Calculated properties

Crystal; Space group; System; lab value; Functional; Remark; Result
β-TeO3; -; under 15 GPa pressure; -; PET-MAD-S 1.6 (machine-learned potential); -; lowest ω_opt(Γ) (< 0 if imaginary) 231.2 1/cm
h-BN; -; -; band gap 6.4 eV (hexagonal, approximate); GW (G0W0 from PBE); -; calculated energy gap 5.11 eV
alpha-Si3N4; P31c; -2.25% biaxial strain in the (0001) plane, other dimensions held; -; PBEsol; -; "hole conductivity effective mass (directional harmonic mean) 1.443 m₀; average in-plane stress (tensile positive) -13.23 GPa"
Lu2Co3Al5; Ibam; -; -; PBE; -; maximum local spin moment 0.000 Bohr magnetons
Mg3H4O5; P-3m1; -; -; r²SCAN+D4; -; calculated lowest direct bandgap 4.823 eV
YNbO4; P21/c; ε_biax = -1.2% in the (001) plane; YNbO4 (C2/c): optical gap 4.4 eV (at an unstated temperature, from Tauc plots of transmittance, on a single crystal); PBE; -; calculated energy gap 2.06 eV
wurtzite AlSb; P63mc; -; "AlSb (F-43m): Poisson's ratio 0.268 (isotropic average of measured elastic constants), longitudinal speed of sound 4.85 km/s (298 K), transverse speed of sound 2.84 km/s; AlSb (zinc blende, F-43m): microindentation hardness 400 kgf/mm² (20 g load, PMT-3 microhardness tester)"; PBE; -; "stiffness matrix element C33 104.5 GPa; stiffness matrix element C44 22.99 GPa; Poisson's ratio ν_H in the Hill approximation 0.261; Vickers hardness (empirical model) 4.253 GPa; polycrystalline P-wave velocity 4.616 km/s; polycrystalline transverse sound velocity 2.626 km/s"
Sn5Ge3; P-43m; -; -; PBE; -; atomic volume 31.8 Å³ per atom
Fe5Co2PdNi2; P4/mmm; ε = +1.5% along [001], all other strain components zero; -; EAM (force field); doubtful: it relaxed to a cell whose proportions differ from the given one's by over 8%; "E_strained − E_unstrained 1.307 meV per atom; uniaxial stress σ (positive in tension) 2.352 GPa"
SnZnTe2; Pmn21; -; -; PBE; -; hole conductivity effective mass (directional harmonic mean) 0.365 m₀
fluorite-type SiO2; -; -; SiO2 (amorphous, fused silica): band gap 9.0 eV (298 K); vdW-DF; -; calculated energy gap 1.30 eV
Pt3NiTe4; R3m; -3.6% uniaxial strain along [11-20]; -; rev-vdW-DF2; -; atomic volume 22.2 Å³ per atom
Mg2GeSnN4; Pc; +2% equibiaxial strain in (001), other strain components zero; -; MACE-MPA-0 (machine-learned potential); -; "E_strained − E_unstrained 9.595 meV per atom; average in-plane stress (tensile positive) 5.557 GPa"
Sr2RuNbO6; P4/mmm; -; -; PBEsol; -; atomic volume 12.5 Å³ per atom
filled skutterudite LaFe4P12; -; -; a = 7.832 Å (powder), density 5.08 g/cm³ (X-ray density, X-ray diffraction); PBE; -; "a-axis length 7.846 Å; mass density 5.046 g cm⁻³; mean nearest-neighbour (NN) spacing 2.303 Å; shortest P–X distance (X in the first shell) 2.258 Å; longest center-to-vertex distance in the P coordination polyhedron 2.383 Å"
LiAlZr2Se6; Pmm2; under 2 GPa pressure; -; PBEsol; -; calculated lowest direct bandgap 1.000 eV